Computed values

BaBiCl8La [C2, no. 5] by PBEsol -> mean atomic volume 25.6 Å3/atom
HfZrTi2O8 [Cm], -1% uniaxial strain along [010] by PBEsol -> εs 19.6
Mo4TaTiW2 [P4/mmm, no. 123] by EAM (force field) -> bulk modulus B 253 GPa
YAs [Fm-3m], on the lattice of YSb by r2SCAN -> electronic density of states near the Fermi level (within about 0.2 eV) 0.035 states/eV per atom
CoFe [Pm-3m, no. 221], at the lattice parameters of FePd by PBEsol (remark: doubtful) -> electronic density of states near the Fermi level (within about 0.2 eV) 0.593 states/eV per atom, spin polarization ratio near the Fermi energy -43.44 %
H12CuSnN2O6 [P-1], +3% biaxial strain in the (100) plane by r2SCAN+D3(BJ) -> mean atomic volume 7.8 Å3/atom [expt.: unstrained H12CuSnN2O6 (P-1): volume 7.88 Å³/atom (diffraction)]
NbMoSeSTe2 [P3m1] by PBEsol+SOC -> electronic density of states near the Fermi level (within about 0.2 eV) 0.609 states/eV per atom
Fe3IrNiPt [P4mm, no. 99] by PBEsol (remark: not the ground state) -> maximum atom-resolved spin moment 2.951 Bohr magnetons
ordered Ga0.75Al0.25N [P3m1, no. 156] by PBEsol -> electron band mass 0.22 m_0
ordered In0.5Al0.5N [P-6m2, no. 187], at 4 gigapascals by r2SCAN -> relative volume variation -2.163 %
Na2Sn2O5 [P4/mmm] by AM05 (remark: doubtful: it includes the strain energy of another functional's geometry) -> E_f -1.44 eV/atom
CuNi [P4/mmm, no. 123] by PBEsol -> net spin moment 0.23 μB per atom
ordered Cd0.5Hg0.5Te [R3m, no. 160], [1-100] axis strained uniaxially by -1.5% by PBEsol -> mean ε_trans 0.522 %
Zn2GeSiN4 [Pc] by LDA -> electron band mass 0.26 m_0
B2CoNi [P2_1/m, no. 11], uniaxial [100] strain of -1.5%, laterally clamped by LDA (VWN) -> electronic density of states near the Fermi level (within about 0.2 eV) 0.480 states/eV per atom
GaInSSe [P-6m2, no. 187], [1-100] axis strained uniaxially by -2% by rSCAN -> computed bandgap energy 1.12 eV
AsGaIn3N3 [P3m1, no. 156] by GFN1-xTB (tight binding) -> lowest optical phonon frequency at Γ (imaginary shown as negative) 23.07 cm-1
cubic Ba2BiO6Ta by PBE -> lattice parameter a 8.678 Å, mass per unit volume 7.730 g/cm^3, average nearest-neighbor distance 2.250 Å, minimum distance from Ta to its nearest neighbors 2.003 Å, maximum first-shell bond length around tantalum 2.003 Å
rh-In2O3, under biaxial strain of +1.2% in the (0001) plane by PET-OMAD-S+D3(BJ) (machine-learned potential) -> strain energy per atom 3.262 meV per atom, average in-plane stress (tensile positive) 3.524 GPa
O9Pb3SnTi2 [Cmmm, no. 65], at 4.5 gigapascals by PBEsol (remark: doubtful) -> electron band mass 1.16 m_0
AsGaInP [Pm, no. 6], under biaxial strain of -1.5% in the (100) plane by PBEsol -> lattice parameter a 7.118 Å, unit cell dimension b 4.005 Å, cell length c 6.976 Å, mass per unit volume 5.144 g/cm^3, average nearest-neighbor distance 2.425 Å, minimum distance from In to its nearest neighbors 2.505 Å
Al2GaInN4 [P-4m2, no. 115] by PET-OMat-S (machine-learned potential) -> E_f -0.80 eV/atom
MoTe2, nanosheet by Stillinger-Weber (force field) (remark: without LO-TO splitting) -> highest-frequency Γ mode without LO–TO splitting 331 cm-1
h-MgO [P63/mmc], at 4 GPa by SevenNet-0 (machine-learned potential) -> lowest optical phonon frequency at Γ (imaginary shown as negative) 275.5 cm-1
Bi2CdO6 [C2/m, no. 12] by PBE (remark: doubtful) -> electronic density of states near the Fermi level (within about 0.2 eV) 0.056 states/eV per atom
vacancy-ordered double perovskite Cl6HfRb2, at the lattice parameters of Rb2TiCl6 by PBEsol -> average nearest-neighbor distance 2.670 Å, ⟨dNN⟩ (Hf site, 6-fold coordination) 2.435 Å
ordered Sc0.8In0.2N [R-3m, no. 166], [0001]–[1-100] shear strain: +3.38% by PBEsol -> average nearest-neighbor distance 2.211 Å, minimum distance from In to its nearest neighbors 2.238 Å, maximum first-shell bond length around indium 2.337 Å
C4Ru3Ta [Cmmm, no. 65] by PBE -> mass per unit volume 10.72 g/cm^3, average nearest-neighbor distance 2.161 Å, lattice parameter a 5.904 Å, unit cell dimension b 8.741 Å, cell length c 3.193 Å, ⟨dNN⟩ (Ru site, 6-fold coordination) 2.167 Å
Ge3La2MgSi3 [Amm2, no. 38] by SevenNet-0 (machine-learned potential) (remark: doubtful: it relaxed to a cell whose proportions differ from the given one's by over 8%) -> E_f -0.34 eV/atom
HfO6Zr2 [I4/mmm, no. 139], at 1.5 gigapascals by HSE06@PBE -> computed bandgap energy 5.43 eV
Ni2Cu3 [C2/m], -1% uniaxial strain along [100] by MACE-MPA-0 (machine-learned potential) -> mean atomic volume 11.5 Å3/atom
Au2CuSb2 [I4/mmm, no. 139] by PBE -> electronic density of states near the Fermi level (within about 0.2 eV) 0.506 states/eV per atom